Computed values

- rock-salt ZrN [Fm-3m], +1% uniaxial strain along [110]: vdW-DF2 average DOS within approximately ±0.2 eV of the Fermi level 0.375 states/eV per atom, avg. Fermi velocity v_F 9.247 10⁵ m/s, E_strained − E_unstrained 1.073 meV per atom, uniaxial stress (tension positive) 2.704 GPa
- CaAuP [F-43m]: GGA-PBEsol lowest zone-center optical phonon frequency (negative if imaginary) 112.3 cm^-1
- CaCd2P2 [P-3m1], (0001) plane strained biaxially by +2.4%: GGA-PBEsol (remark: without LO-TO splitting) highest optical phonon frequency at Γ 248 cm^-1
- Li2PdGa [F-43m]: PET-OMAD-S (machine-learned potential) (remark: without LO-TO splitting) highest optical phonon frequency at Γ 419 cm^-1
- AlSb [F-43m], +3.6% shear strain between [001] and [110]: HSEsol calculated minimum vertical band gap 2.094 eV; vs experiment: unstrained AlSb (zincblende, F-43m): smallest direct gap = 2.3 eV (295 K, critical point E0, electroreflectance)
- ScAlN2 [P4/nmm], +0.8% biaxial strain in the (001) plane: GGA-PBEsol C33 448.0 GPa, C44 196.2 GPa, E_strained − E_unstrained 1.518 meV per atom, average of the two in-plane principal stresses (tension taken as positive) 3.196 GPa, polycrystalline Poisson's ratio ν (Hill average) 0.190, v_L (polycrystal) 10.24 km s⁻¹
- dolomite (CaMgC2O6): GW (G0W0 from PBE) calculated energy band gap 8.33 eV
- Ta3NbC4 [I4/mmm]: GGA-PBE calculated energy band gap 0.00 eV
- zinc-blende ZnS [F-43m]: PBE+D3 atomic volume 19.9 Å³/atom; vs experiment: volume = 19.84 Å³/atom (diffraction)
- lithium antimonide (Li3Sb) [Fm-3m], P = 4.5 GPa: PET-OMAD-S (machine-learned potential) atomic volume 15.3 Å³/atom; vs experiment: Li3Sb (Fm-3m) at ambient pressure: volume = 17.64 Å³/atom (diffraction)
- Janus SnSSe [P3m1], (0001) plane strained biaxially by +2%: r2SCAN+D3(BJ) E_strained − E_unstrained 8.167 meV per atom, average of the two in-plane principal stresses (tension taken as positive) 2.675 GPa
- wurtzite boron phosphide: PET-OMAD-S (machine-learned potential) atomic volume 11.6 Å³/atom; vs experiment: BP (F-43m): volume = 11.77 Å³/atom (diffraction)
- antifluorite beryllium carbide, (001) plane strained biaxially by -1.5%: PET-OMat-S (machine-learned potential) κ_l,avg (300 K) 123.4 W m-1 K-1, phonon thermal conductivity κ_ph in the plane normal to c at 300 K 121.8 W m-1 K-1, c-axis lattice thermal conductivity at 300 K 126.7 W m-1 K-1, average κ_L at 300 K (isotopically pure) 125.4 W m-1 K-1; vs experiment: unstrained Be2C (CaF2 type, Fm-3m): thermal conductivity = 21 W/(m K); unstrained Be2C (cubic, Fm-3m): thermal conductivity = 20.9 W/(m K), thermal conductivity = 21 W/(m K) (293 K)
- indium nitride (InN), (0001) plane strained biaxially by +1.5%: PBE+D4 atomic volume 16.2 Å³/atom; vs experiment: unstrained InN (P63mc): volume = 15.39 Å³/atom (diffraction)
- hexagonal close-packed rhenium: DFT-LDA average DOS within approximately ±0.2 eV of the Fermi level 0.843 states/eV per atom, avg. Fermi velocity v_F 5.619 10⁵ m/s
- molybdenum (Mo): RPBE atomic volume 16.0 Å³/atom; vs experiment: volume = 15.59 Å³/atom (diffraction)
- rock-salt BaS [Fm-3m], +1% biaxial strain in the (001) plane, other dimensions held: PBE+D3 (remark: doubtful) m_e* 0.41 mₑ
- epsilon-Ti2N [P42/mnm]: GGA-PBEsol (remark: without LO-TO splitting) highest optical phonon frequency at Γ 658 cm^-1
- zinc-blende GaAs [F-43m], -1% biaxial strain in the (001) plane: GGA-PBEsol Hill shear modulus 43.35 GPa, Young's modulus (Voigt–Reuss–Hill average) 108.7 GPa, E_strained − E_unstrained 1.920 meV per atom, polycrystalline Poisson's ratio ν (Hill average) 0.254, v_L (polycrystal) 4.956 km s⁻¹; vs experiment: unstrained GaAs (F-43m): shear modulus = 46.6 GPa, Young's modulus = 117 GPa, Poisson's ratio = 0.25, longitudinal speed of sound = 5.24 km/s
- IrAl3 [P6_3/mmc]: r²SCAN formation enthalpy -0.75 eV/atom
- HfTaC2 [P4/mmm], 1/1 superlattice: GGA-PBEsol bulk modulus K 297 GPa
- GeCoSi [F-43m]: PET-OMat-S (machine-learned potential) Hill shear modulus 53.80 GPa, Young's modulus (Voigt–Reuss–Hill average) 143.8 GPa, C11 209.1 GPa, C12 115.4 GPa, C44 58.97 GPa, polycrystalline Poisson's ratio ν (Hill average) 0.337
- LaVBN [P4/nmm]: GGA-PBE atomic volume 14.3 Å³/atom
- β-Sn [I41/amd]: PBE+D3(BJ) atomic volume 27.2 Å³/atom; vs experiment: volume = 27.05 Å³/atom (diffraction)
- cubic Laves phase yttrium dialuminide: PBEsol+SOC atomic volume 19.8 Å³/atom
- B3 zinc oxide, (111)-plane biaxial strain: +3%, cell clamped out of plane: DFT-LDA E_strained − E_unstrained 22.10 meV per atom, average of the two in-plane principal stresses (tension taken as positive) 9.659 GPa
- L12 hafnium trialuminide: GGA-PBEsol EPC constant λ 0.355, conduction-electron mean free path at 300 K 11.88 nm
- AlB2-type TiB2 [P6/mmm]: GGA-PBEsol atomic volume 8.4 Å³/atom; vs experiment: volume = 8.55 Å³/atom (diffraction)
- YAlNAs [P3m1]: GGA-PBEsol formation enthalpy -1.13 eV/atom
- SnGeSSe [R3m], +1.5% biaxial strain in the (0001) plane: PET-OMat-S (machine-learned potential) E_strained − E_unstrained 2.004 meV per atom, average of the two in-plane principal stresses (tension taken as positive) 0.912 GPa
- W2MoC3 [P-6m2]: SevenNet-0 (machine-learned potential) bulk modulus K 382 GPa
- rock-salt LaTe [Fm-3m]: GGA-PBEsol C44 7.75 GPa, polycrystalline Poisson's ratio ν (Hill average) 0.335